Computed values

HSE06@PBE predicts that a freestanding sheet of WMoS4 [Cm] (2-layer) has a calculated minimum direct energy gap of 2.248 eV. Measurements on bulk WMoS4 (alloy, P63/mmc) find a smallest direct gap of 1.92 eV (80 K, reflectance).